DFT-PBEsol gives MgZn4S3Te2 [#44] (uniaxially strained by -1% along [100]) (remark: without LO-TO splitting) an ω_max(Γ) of 352 1/cm.

DFT-HSE06 gives YNiB2 [#38] (at a pressure of 2 GPa) (remark: without LO-TO splitting) an ω_max(Γ) of 1050 1/cm.

PET-OMat-S (machine-learned potential) predicts that Y3ScC2S2 [#156] (remark: without LO-TO splitting) has an ω_max(Γ) of 546 1/cm.

PET-MAD-S 1.6 (machine-learned potential) predicts that K2GeCl6 [I4/m] (remark: without LO-TO splitting) has an ω_max(Γ) of 309 1/cm.

DFT-PBEsol gives Ba2AlBiO6 [Fm-3m] (remark: without LO-TO splitting) an ω_max(Γ) of 677 1/cm.

r2SCAN+D3(BJ) gives Zr3S3Se2Te [#146] (remark: without LO-TO splitting) an ω_max(Γ) of 306 1/cm.

r2SCAN+D3(BJ) predicts that HfSeH2 [#166] (biaxially strained by -1% in the (0001) plane) (remark: without LO-TO splitting) has an ω_max(Γ) of 1405 1/cm.

Experiment gives MgTiO3 (R-3) a highest zone-centre phonon of 714 cm⁻¹ (powder, 293 K, Raman spectroscopy). rigid-ion Morse (force field) gives MgTiO3 [C2/m] (remark: doubtful: it relaxed to a cell whose proportions differ from the given one's by over 8%; without LO-TO splitting) an ω_max(Γ) of 816 1/cm.

HISS predicts that Zr3AlC [Pm-3m] (remark: without LO-TO splitting) has an ω_max(Γ) of 616 1/cm.

DFT-HSE06 gives InGaBAlP4 [#6] (uniaxially strained by -3.6% along [001]) (remark: without LO-TO splitting) an ω_max(Γ) of 674 1/cm.

DFT-r2SCAN gives L10 VPt (biaxially strained by +4.5% in the (100) plane) (remark: without LO-TO splitting) an ω_max(Γ) of 169 1/cm.

r2SCAN+D3(BJ) predicts that Bi3S3O2 [#139] (biaxially strained by +2.4% in the (001) plane) (remark: without LO-TO splitting) has an ω_max(Γ) of 523 1/cm.

DFT-PBEsol predicts that NaIn2GaI4 [#10] (remark: without LO-TO splitting) has an ω_max(Γ) of 130 1/cm.

PET-OMat-S (machine-learned potential) predicts that FeCu3C6N6 [#162] (remark: doubtful: it relaxed to a cell whose proportions differ from the given one's by over 8%; without LO-TO splitting) has an ω_max(Γ) of 2153 1/cm.

DFT-r2SCAN predicts that Ca2LaTaO6 [#148] (biaxially strained by +1.6% in the (0001) plane) (remark: without LO-TO splitting) has an ω_max(Γ) of 746 1/cm.

DFT-PBEsol predicts that Zr8Co2CuNi [P422] (remark: without LO-TO splitting) has an ω_max(Γ) of 219 1/cm.

DFT-PBEsol gives AlBiO3 [#12] (biaxially strained by -1% in the (001) plane) (remark: without LO-TO splitting) an ω_max(Γ) of 641 1/cm.

BEEF-vdW gives MgHfRuAu [#216] (remark: without LO-TO splitting) an ω_max(Γ) of 265 1/cm.

SevenNet-l3i5 (machine-learned potential) predicts that YTaGa [#129] (remark: without LO-TO splitting) has an ω_max(Γ) of 189 1/cm.

DFT-r2SCAN predicts that Ba2MnTeO6 [Fm-3m] (remark: not the ground state; without LO-TO splitting) has an ω_max(Γ) of 658 1/cm.

AM05 predicts that InGeSb2 [R-3m] (remark: without LO-TO splitting) has an ω_max(Γ) of 136 1/cm.

In the lab, MoP (P-6m2) shows a highest zone-centre phonon of 409 cm⁻¹ (single crystal, Raman at room temperature). PET-OMAD-S (machine-learned potential) predicts that MoP [#187] (remark: without LO-TO splitting) has an ω_max(Γ) of 401 1/cm.

DFT-r2SCAN gives GaB2NAs2 [#156] (remark: without LO-TO splitting) an ω_max(Γ) of 898 1/cm.

SG4 gives MgHfN2 [I41/amd] (remark: without LO-TO splitting) an ω_max(Γ) of 564 1/cm.